Computed values

Q: What does GGA-PBEsol give for LuTaO4 (lutetium orthotantalate) [No. 115]?
A: The volume is 11.0 Å³/atom.
Measurements on LuTaO4 (P2/c) find a volume of 11.92 Å³/atom (diffraction).